Computed values

formula & symmetry & system & theory & remark & result & experiment \\
\hline
KAu5 & P6/mmm & - & LDA & - & N(E) within ~0.2 eV of E$_{F}$ 0.202 states/eV per atom & - \\
cubic silicon & Pm$\bar{3}$m & at a pressure of 10 GPa & PBEsol & - & calculated band gap 0.0 eV & Si (diamond, Fd-3m) at ambient pressure: band gap 1.11 eV (298 K) \\
body-centered cubic nickel & - & - & PBE & - & magnetic moment per atom 0.5 μB/atom & Ni (bcc, Im-3m): saturation moment per atom 0.52 μB (film under 3.5 nm thick on GaAs(001)) \\
FeSi-type ruthenium monosilicide & P2$_{1}$3 & - & GW (G₀W₀@PBEsol) & doubtful: the step to a band edge, which was taken from another method's bands, may not hold here & calculated E$_{g}$^dir 0.549 eV & band gap 0.31 eV (activated resistivity) \\
rhombohedral Sn$_{2}$SSe & R$\bar{3}$m & -1% (11$\bar{2}$0) biaxial strain & LAK & - & elastic strain energy 1.604 meV/atom; average in-plane stress (tensile positive) -0.941 GPa & - \\
orthorhombic NaCoF$_{4}$ & Cmmm & -1% (001) biaxial strain & PBEsol & - & magnetic moment per atom 0.7 μB/atom & - \\
tetragonal ThCo$_{2}$Ge$_{2}$ & P4/nmm & non-spin-polarized & PBEsol & - & N(E) within ~0.2 eV of E$_{F}$ 0.915 states/eV per atom; total energy with respect to the ferromagnetically initialised solution 1.28 meV per Co atom & - \\
α-vanadium pentoxide & - & - & r2SCAN+D3(BJ)-ATM & - & G$_{Hill}$ 38.57 GPa; VRH-averaged elastic modulus E 98.92 GPa & - \\